Calculated properties

orthorhombic Ni<sub>2</sub>CoSi<sub>6</sub> in Immm, -1.6% biaxial strain parallel to (001) / MACE-MPA-0 (machine-learned potential) / strain energy: 6.488 meV per atom / average of the two in-plane principal stresses (tension taken as positive): -5.074 GPa
monoclinic ordered PtGe<sub>0.25</sub>Si<sub>0.75</sub> in Pm / DFT-PBE / DOS near E<sub>F</sub> (about ±0.2 eV): 0.230 states/eV per atom
ZrSe<sub>2</sub>, atomically thin sheet / PET-OMAD-S (machine-learned potential) / lowest optical phonon frequency at Γ (imaginary shown as negative): 112.6 cm⁻¹
Pt5S7Se3 in P3m1, P3m1 order with 10% unlike pairs / rev-vdW-DF2 / formation energy: -0.44 eV atom⁻¹
tetragonal Zr<sub>2</sub>GeSiO<sub>8</sub> in I-4, -3% uniaxial deformation along [100] / HSE06@PBE / computed VBM–CBM gap: 6.23 eV
monoclinic ordered Cd<sub>0.25</sub>Zn<sub>0.75</sub>O in Pm, -1% uniaxial deformation along [010] / DFT-PBEsol / strain energy: 0.449 meV per atom / axial stress under uniaxial loading (tensile positive): -0.983 GPa
tetragonal InSc<sub>2</sub>YN<sub>4</sub> in I4/mmm, +1.5% uniaxial deformation along [100] / PET-MAD-S 1.6 (machine-learned potential) / lowest optical phonon frequency at Γ (imaginary shown as negative): 144.3 cm⁻¹
cubic WCl<sub>6</sub> in Im-3m, +1% biaxial strain parallel to (001) / rev-vdW-DF2 / atomic volume: 35.3 Å³/atom; vs experiment: unstrained WCl6 (R-3): volume = 25.50 Å³/atom (diffraction)